DFT results

compound & symmetry & system & functional & remark & result & measured \\
\hline
Ba2ScGaO4F2 & I4/mmm & - & mBJ & doubtful & hole conductivity effective mass (directional harmonic mean) 1.299 m0 & - \\
InSbSe3 & R3m & +1.5% biaxial strain in the (0001) plane & DFT (LDA) & - & hole conductivity effective mass (directional harmonic mean) 0.276 m0; energy difference ΔE with respect to the unstrained lattice 3.206 meV/atom; half-trace of the in-plane stress tensor (compression negative) 1.387 GPa & - \\
Zn8S3Se3Te2 & P3m1 & - & r2SCAN+D3(BJ)-ATM & - & hole conductivity effective mass (directional harmonic mean) 0.340 m0 & - \\
Ga5AlAs5P & P3m1 & - & DFT (PBEsol) & - & hole conductivity effective mass (directional harmonic mean) 0.133 m0; arithmetic mean of the Voigt and Reuss shear moduli 43.27 GPa; E_VRH 108.2 GPa; stiffness matrix element C11 135.7 GPa; stiffness matrix element C12 47.04 GPa & - \\
Ga2InN3 & R3 & uniaxial strain ε = +0.8% along [0001] & DFT (r2SCAN) & - & hole conductivity effective mass (directional harmonic mean) 0.337 m0; energy difference ΔE with respect to the unstrained lattice 0.684 meV/atom; σ (uniaxial, tension positive) 2.286 GPa & - \\
orthorhombic CsPbBr3 & Pnma & +2% uniaxial strain along [100], other dimensions held & DFT (r2SCAN) & - & hole conductivity effective mass (directional harmonic mean) 1.635 m0; energy difference ΔE with respect to the unstrained lattice 0.734 meV/atom; σ (uniaxial, tension positive) 0.352 GPa & unstrained CsPbBr3 (Pnma): hole mass 0.24 m_e (single crystal, angle-resolved photoelectron spectroscopy) \\
GeSi5C6 & P3m1 & uniaxial strain ε = -3% along [11-20] & DFT (PBE) & - & hole conductivity effective mass (directional harmonic mean) 0.582 m0 & - \\
VAsO5 & P-1 & - & PBE+D3(BJ) & doubtful & hole conductivity effective mass (directional harmonic mean) 7.229 m0 & - \\
ordered Mg0.375Zn0.625O & Pm & uniaxial strain ε = -1% along [001] & DFT (r2SCAN) & - & hole conductivity effective mass (directional harmonic mean) 0.969 m0; energy difference ΔE with respect to the unstrained lattice 0.448 meV/atom; σ (uniaxial, tension positive) -1.157 GPa & - \\
PbSe2O5 & P21/c & -0.5% uniaxial strain along [010] & DFT (PBEsol) & - & hole conductivity effective mass (directional harmonic mean) 1.458 m0; energy difference ΔE with respect to the unstrained lattice 0.170 meV/atom; σ (uniaxial, tension positive) -0.367 GPa & - \\
Zn4SSe2Te & P3m1 & +1.6% biaxial strain in the (0001) plane & revPBE & - & hole conductivity effective mass (directional harmonic mean) 0.290 m0 & - \\
BiAlO3 & R3m & - & DFT (PBEsol) & - & hole conductivity effective mass (directional harmonic mean) 1.391 m0 & - \\
GaAlO3 & R3 & - & AM05 & doubtful & hole conductivity effective mass (directional harmonic mean) 2.012 m0 & - \\
AlN & - & under uniaxial strain of +2% in the [0001] direction, other dimensions fixed & GLLB-SC & - & hole conductivity effective mass (directional harmonic mean) 0.825 m0 & - \\
ScGa4Al3N8 & Pm & uniaxial strain ε = -1% along [100] & DFT (r2SCAN) & - & hole conductivity effective mass (directional harmonic mean) 0.779 m0; energy difference ΔE with respect to the unstrained lattice 1.020 meV/atom; σ (uniaxial, tension positive) -2.723 GPa & - \\
LaN3O9 & C222_1 & - & DFT (PBEsol) & doubtful & hole conductivity effective mass (directional harmonic mean) 1.389 m0 & - \\
LiInS2 & P3m1 & - & DFT (LDA) & - & hole conductivity effective mass (directional harmonic mean) 0.731 m0 & - \\
HfWO5 & Pmc2_1 & - & PBE+U & doubtful & hole conductivity effective mass (directional harmonic mean) 8.820 m0 & - \\
ordered W0.75Mo0.25Se2 & P-6m2 & - & DFT (r2SCAN) & - & hole conductivity effective mass (directional harmonic mean) 0.897 m0 & - \\
BiMnS3 & C2/m & ε_biax = +1.5% in the (010) plane & rev-vdW-DF2 & doubtful & hole conductivity effective mass (directional harmonic mean) 0.910 m0 & - \\
Sc5In2GaN8 & Cm & - & DFT (PBEsol) & - & hole conductivity effective mass (directional harmonic mean) 0.759 m0 & - \\
PdTe2 & - & atomically thin sheet, strained +1% along both in-plane axes & GLLB-SC & doubtful & hole conductivity effective mass (directional harmonic mean) 0.855 m0 & - \\
MgO & - & - & DFT (LDA) & - & hole conductivity effective mass (directional harmonic mean) 0.866 m0 & - \\
TiO2 & P4_2/nmc & - & DFT (PBEsol) & doubtful & hole conductivity effective mass (directional harmonic mean) 1.138 m0 & TiO2 (anatase, I41/amd): hole mass 0.8 m_e (298 K) \\
HgZnSiSe2S2 & P-4 & ε_biax = +3% in the (110) plane & PBE+D3(BJ) & - & hole conductivity effective mass (directional harmonic mean) 0.608 m0 & - \\
Pb2SnTiO6 & P4mm & - & LDA+U & - & hole conductivity effective mass (directional harmonic mean) 0.668 m0 & - \\
SnSi2C3 & Cm & - & WC & - & hole conductivity effective mass (directional harmonic mean) 0.444 m0 & - \\
MgCdZn2O4 & Cm & - & PBE+D3(BJ) & - & hole conductivity effective mass (directional harmonic mean) 0.499 m0 & - \\
Na2PdC2 & P-3m1 & at 2.5 GPa & rSCAN & doubtful & hole conductivity effective mass (directional harmonic mean) 1.638 m0 & - \\
ZnF2 & P3_121 & - & GLLB-SC & - & hole conductivity effective mass (directional harmonic mean) 2.690 m0 & - \\
alpha-quartz SiO2 & P3_221 & - & DFT (PBE) & doubtful & hole conductivity effective mass (directional harmonic mean) 3.356 m0 & - \\
PbGeSeTe & R3m & - & DFT (PBEsol) & - & hole conductivity effective mass (directional harmonic mean) 0.113 m0 & - \\